Task: estimate the PBE+U result for RbMnF4 [P21/c].
Answer: highest spin moment of any atom 3.870 μ_B
In experiments on RbMnF4 (P21/c), the ordered moment is 2.97 μB (for Mn, 1.5 K, neutron powder diffraction).

Task: estimate the RPBE result for cobalt aluminate spinel (lattice fixed to that of CoFe$_2$O$_4$).
Answer: highest spin moment of any atom 2.542 μ_B
When unstrained CoAl2O4 (spinel, Fd-3m) is measured, the ordered moment is 1.9 μB (for Co, collinear, along [001]).

Q: What does PBEsol give for nickel oxide (NiO) [#166] (ε_[0001] = +1.2%, uniaxial)?
A: The highest spin moment of any atom is 1.264 μ_B, the strain-induced change in total energy is 0.531 meV atom⁻¹ and the longitudinal stress in uniaxial tension (+) or compression (−) is 1.798 GPa.
Measurements on unstrained NiO (rhombohedral, R-3m) find an ordered moment of 2 μB (for Ni, neutron diffraction).

Q: What does HSE06 give for CuAlCr$_4$S$_8$ [#216]?
A: The highest spin moment of any atom is 3.029 μ_B.
As measured, it has an ordered moment of 2.2 μB (for Cr, 2 K, powder neutron diffraction).

Q: What does PBE+U give for scandium chromite (ScCrO$_3$) [#161] (magnetic moments reversed on every other (0001) plane)?
A: The highest spin moment of any atom is 2.744 μ_B.
Measurements on ScCrO3 (Pnma) find an ordered moment of 2.7 μB (for Cr, at 1.5 K, by neutron diffraction, on a powder).

Task: estimate the rSCAN result for an isolated sheet of Ge$_2$WCrTe$_6$ (biaxial in-plane strain ε = +4.8%).
Answer: highest spin moment of any atom 3.131 μ_B

Q: What does PBE+U give for EuAl2Ge [Pnma]?
A: The highest spin moment of any atom is 6.720 μ_B.

Task: estimate the r2SCAN result for CaMn$_3$Ir$_4$O$_{12}$ [#204].
Answer: highest spin moment of any atom 3.940 μ_B

Task: estimate the PBEsol result for ilmenite-type MnNiO$_3$ (+1.6% biaxial (0001) strain at constant perpendicular cell length).
Answer: highest spin moment of any atom 2.515 μ_B
In the lab, unstrained MnNiO3 (R-3) shows an ordered moment of 2.2 μB (for Mn, neutron diffraction).

Q: What does PBE give for BaNi8As4 [I4/m]?
A: The highest spin moment of any atom is 0.000 μ_B.

Task: estimate the r2SCAN result for Mn$_4$AuNi$_3$O$_{12}$ [#204].
Answer: highest spin moment of any atom 3.120 μ_B

Task: estimate the LDA result for β-titanium tribromide (+3.6% isotropic strain within the (0001) plane).
Answer: highest spin moment of any atom 0.135 μ_B, strain-induced change in total energy 9.511 meV atom⁻¹ and mean biaxial stress (tension positive) 1.489 GPa

Task: estimate the PBEsol result for CoNiTi$_2$O$_6$ [#146] (ε_[0001] = +1%, uniaxial).
Answer: highest spin moment of any atom 2.501 μ_B, strain-induced change in total energy 0.518 meV atom⁻¹, longitudinal stress in uniaxial tension (+) or compression (−) 1.976 GPa, density of states within about 0.2 eV of the Fermi energy 0.697 states/eV per atom and DOS spin polarization near E$_F$ -100 %

Q: What does LAK give for Li2MnN2 [P-3m1] (-1.5% uniaxial strain along [1-100])?
A: The highest spin moment of any atom is 3.075 μ_B, the strain-induced change in total energy is 2.071 meV atom⁻¹ and the longitudinal stress in uniaxial tension (+) or compression (−) is -5.006 GPa.

Q: What does PBE give for Y3Mn8B6 [Fmmm]?
A: The highest spin moment of any atom is 1.960 μ_B.

Task: estimate the r2SCAN+rVV10 result for Li$_2$FeP$_2$Se$_6$ [#149].
Answer: highest spin moment of any atom 3.435 μ_B